Crystal & Symmetry & Case & Functional & Remark & Result & experiment \\
\hline
Cr₂Cu₂SbS₆ & C2/m & spins 120° spiral & r2SCAN meta-GGA & - & density of states within about 0.4 eV of the Fermi energy 0.194 states/eV per atom; largest atomic spin magnetic moment 2.642 μ_B; relative energy (ferromagnetic start = 0) 129.3 meV per Cr atom & - \\
InGa₃P₃Sb & P3m1 & - & DFT (PBEsol) & - & calculated bandgap 0.00 eV & - \\
Tl₄SnSe₈ & R3m & -1.5% uniaxial strain along [0001] & SCAN+rVV10 & - & V/N 28.5 A^3/atom & - \\
In2Al4N3As3 & Cm & - & TASK & - & calculated bandgap 0.00 eV & - \\
manganese aluminum & Imma & spins ferromagnetic & DFT (PBEsol) & - & cell length a 2.864 angstrom; length of lattice vector b 4.111 angstrom; lattice parameter c 16.65 angstrom; calculated density 5.552 g/cm³; ⟨d_NN⟩ 2.465 angstrom & MnAl (τ (L1_0), P4/mmm): density 5.2 g/cm³ \\
β-chromium(II) diphosphate & - & - & HSE06 hybrid DFT & - & net spin moment 0.73 μB per atom & - \\
strontium nitride iodide & R3̄m & - & DFT (PBEsol) & - & V/N 26.0 A^3/atom & volume 26.83 Å³/atom (diffraction) \\
Y₃Ir₂AgIn₃ & P6̄2m & - & PET-OMat-S (machine-learned potential) & - & V/N 22.1 A^3/atom & - \\
HfTiAsP & P6₃mc & - & r2SCAN meta-GGA & - & cell length a 3.641 angstrom; lattice parameter c 12.19 angstrom; calculated density 7.880 g/cm³; ⟨d_NN⟩ 2.531 angstrom & - \\
barium chromate & I4₁/a & -1% uniaxial strain along [100] & r2SCAN meta-GGA & - & V/N 15.7 A^3/atom & unstrained BaCrO4 (Pnma): volume 15.38 Å³/atom (diffraction) \\
Co₃Pt & I4/mmm & -4.5% uniaxial strain along [001] & PBEsol+DMFT & - & maximum long-time d-shell magnetic moment in the paramagnetic phase 0.951 μ_B; largest instantaneous d-shell magnetic moment 1.675 μ_B; quasiparticle mass enhancement 2.400 & - \\
rock-salt hafnium monocarbide & - & - & r2SCAN meta-GGA & without LO-TO splitting & top zone-centre optical mode 421 cm^-1 & - \\
β-GaS & P63/mmc & at 1 GPa & HSE06+D3 & - & calculated bandgap 2.37 eV & GaS (P63/mmc) at ambient pressure: band gap 2.5 eV \\
UCu₂Ge₂ & I4/mmm & - & r²SCAN+SOC & - & density of states within about 0.2 eV of the Fermi energy 0.579 states/eV per atom; largest atomic spin magnetic moment 2.403 μ_B; maximum magnitude of the site-projected orbital moment 1.295 μ_B & ordered moment 1.6 μB (ThCr2Si2 type, for U) \\
CaMg₅Se₆ & C2/m & - & r2SCAN meta-GGA & - & ΔE_f -1.59 eV/atom & - \\
Pd₂AuTe₆ & P3̄1m & -1.2% biaxial strain in the (0001) plane & DFT (PBEsol) & - & energy difference ΔE with respect to the unstrained lattice 2.644 meV/atom; half-trace of the in-plane stress tensor (compression negative) -1.423 GPa & - \\
Pd₄FeNi₄ & I4/mmm & - & EV93 & - & calculated bandgap 0.00 eV & - \\
Sr₂AuAsO₆ & C2/m & +1.5% biaxial strain in the (010) plane, other dimensions held & HSE06 hybrid DFT & - & effective mass of electrons 2.69 m₀ & - \\
InAl₃STe₅ & Cm & - & r²SCAN+rVV10 & - & cell length a 20.73 angstrom; length of lattice vector b 4.162 angstrom; lattice parameter c 7.103 angstrom; calculated density 4.779 g/cm³; ⟨d_NN⟩ 2.538 angstrom; β angle of the conventional unit cell 100.9 degrees & - \\
Cu2STe & R3m & at 1.5 GPa & DFT (PBEsol) & - & density of states within about 0.4 eV of the Fermi energy 0.670 states/eV per atom & - \\
C6H8Cl2N2Pt & P2/c & - & DFT (PBEsol) & doubtful & directional harmonic mean hole mass ⟨1/m_h*⟩⁻¹ 0.632 m₀ & - \\
Mg2NiO3 & Immm & - & SevenNet-0 (machine-learned potential) & - & V/N 9.5 A^3/atom & - \\
Co₃Si & Pm3̄m & - & r2SCAN meta-GGA & - & second-order elastic constant C12 148.8 GPa; second-order elastic constant C44 131.1 GPa; largest atomic spin magnetic moment 1.580 μ_B; VRH Poisson's ratio 0.318 & - \\
V₄Nb₅ & I4/mmm & - & r2SCAN meta-GGA & - & V/N 16.0 A^3/atom & - \\